First-principles data

GeSi₅ (#44), under 4 GPa pressure; r2SCAN; atomic volume: 19.7 A^3/atom
BaCo₂Si₂ (#139); TM; atomic volume: 18.0 A^3/atom
SnSi₂ (#141); r2SCAN; atomic volume: 24.6 A^3/atom
B₃GaP₄ (#156); HISS+SOC; atomic volume: 13.4 A^3/atom
HfAu4Ga (Cmmm); r2SCAN; atomic volume: 17.7 A^3/atom
CdZn₅O₆ (#25); PET-OMAD-S (machine-learned potential); atomic volume: 12.4 A^3/atom
Ca4AuGa (P4/mmm); PBEsol; atomic volume: 28.8 A^3/atom
MgTaAu₂ (#123); r2SCAN; atomic volume: 17.4 A^3/atom
NiRhAl₂ (#119); rVV10; atomic volume: 13.4 A^3/atom
Li₂MgGeSe₃S (#1); HSE06; atomic volume: 23.5 A^3/atom
C11b Zr₂Pd; r2SCAN+SOC; atomic volume: 20.0 A^3/atom [lab value: volume = 19.87 Å³/atom (diffraction)]
TaMo₅ (#65); r2SCAN; atomic volume: 16.0 A^3/atom